formula	symmetry	method	remark	result	lab value
La3Ni	Pnma	MS2	-	lattice constant a 7.063 Å; cell length b 10.091 Å; cell length c 6.526 Å	-
antifluorite disodium selenide	Fm-3m, No. 225	HSEsol	-	enthalpy of formation -1.2 eV atom⁻¹	formation enthalpy -342 kJ/mol, or -1.18 eV/atom (298 K, thermochemical tables)
CuHg(SeO3)2	P21/c	revPBE	it relaxed far from the starting structure	calculated lowest direct bandgap 1.04 eV	-
pyrite-type SiAs2	Pa-3	vdW-DF3-opt2	-	lattice constant a 6.082 Å	a = 6.023 Å (diffraction)